With HSE06, we obtain for Al5InAs3Sb3 in P3m1 a unit cell dimension a of 4.241 Å, a c-axis lattice parameter of 20.80 Å, a mass density of 4.304 g/cc, an avg. NN distance r_NN of 2.552 Å, a shortest Sb–X distance (X in the first shell) of 2.627 Å and a d_max from Sb to its first coordination shell of 2.666 Å.

Calculations on Sn3HgPb2Se6 in C2/m (uniaxial strain ∥ [010]: -3%) with r²SCAN yield a unit cell dimension a of 18.56 Å, a lattice constant b of 4.203 Å, a c-axis lattice parameter of 8.874 Å, a mass density of 7.190 g/cc, an avg. NN distance r_NN of 2.813 Å and a shortest Sn–X distance (X in the first shell) of 2.724 Å.

Calculations on 1T-HfS2 in P-3m1 (at 3 GPa) with r²SCAN+D3(BJ) yield a unit cell dimension a of 3.578 Å, a c-axis lattice parameter of 5.599 Å, a mass density of 6.490 g/cc, an avg. NN distance r_NN of 2.518 Å, a shortest S–X distance (X in the first shell) of 2.518 Å and a d_max from S to its first coordination shell of 2.518 Å. When HfS2 (P-3m1) at ambient pressure is measured, the density is 6.03 g/cm³. When HfS2 (octahedral coordination, P-3m1) at ambient pressure is measured, a = 3.635, c = 5.837 Å.

Calculations on NbHfCN in P-6m2 with r²SCAN yield a unit cell dimension a of 3.122 Å, a c-axis lattice parameter of 10.87 Å, a mass density of 10.77 g/cc and an avg. NN distance r_NN of 2.229 Å.

With r²SCAN, we obtain for half-Heusler YPdSb in F-43m a unit cell dimension a of 6.577 Å, a mass density of 7.403 g/cc and an avg. NN distance r_NN of 2.848 Å. In the lab, YPdSb (F-43m) shows a = 6.497 Å (MgAgAs type (half-Heusler)).

With r²SCAN+D3(BJ), we obtain for ordered MoS0.5SeTe0.5 in R3m (biaxially strained by -1.2% in the (0001) plane) a unit cell dimension a of 3.285 Å, a c-axis lattice parameter of 39.41 Å, a mass density of 6.892 g/cc, an avg. NN distance r_NN of 2.513 Å, a shortest S–X distance (X in the first shell) of 2.419 Å and a d_max from S to its first coordination shell of 2.419 Å.

With r²SCAN, we obtain for Zn2Pt2IrNiTa2 in C222 a unit cell dimension a of 5.624 Å, a lattice constant b of 7.391 Å, a c-axis lattice parameter of 5.629 Å, a mass density of 16.09 g/cc, an avg. NN distance r_NN of 2.698 Å and a shortest Pt–X distance (X in the first shell) of 2.688 Å.

Calculations on BaLa2SnO6 in R3 (-3% uniaxial strain along [0001]) with r²SCAN yield a unit cell dimension a of 6.142 Å, a c-axis lattice parameter of 15.26 Å, a mass density of 6.295 g/cc, an avg. NN distance r_NN of 2.201 Å, a shortest O–X distance (X in the first shell) of 2.088 Å and a d_max from O to its first coordination shell of 2.533 Å.

With r²SCAN, we obtain for ordered Cd0.75Zn0.25S0.5Te0.5 in R3m a unit cell dimension a of 4.315 Å, a c-axis lattice parameter of 42.31 Å, a mass density of 5.272 g/cc and an avg. NN distance r_NN of 2.568 Å.

Calculations on A15 RhNb3 (biaxially strained by -2% in the (111) plane) with r²SCAN yield a unit cell dimension a of 5.118 Å, a mass density of 9.463 g/cc, an avg. NN distance r_NN of 2.626 Å, a shortest Rh–X distance (X in the first shell) of 2.825 Å, a d_max from Rh to its first coordination shell of 2.897 Å and an ε_zz (z normal to the (111) plane) of 2.227 %. In the lab, unstrained RhNb3 (A15, Pm-3n) shows a = 5.137 Å.

Calculations on beta-Y2Si2O7 (biaxially strained by +1% in the (001) plane) with r²SCAN yield a unit cell dimension a of 6.953 Å, a lattice constant b of 9.081 Å, a c-axis lattice parameter of 4.684 Å, a mass density of 3.973 g/cc, an avg. NN distance r_NN of 1.744 Å and a shortest Y–X distance (X in the first shell) of 2.256 Å. In experiments on Y2Si2O7 (C2/m), a = 6.9, b = 8.98, c = 4.72 Å (on the paper's own axes). In experiments on unstrained Y2Si2O7 (keiviite, monoclinic, thortveitite group, C2/m), the density is 4.05 g/cm³.

Calculations on BaSrICl3 in R3m with r²SCAN yield a unit cell dimension a of 5.028 Å, a c-axis lattice parameter of 29.17 Å, a mass density of 3.574 g/cc and an avg. NN distance r_NN of 3.070 Å.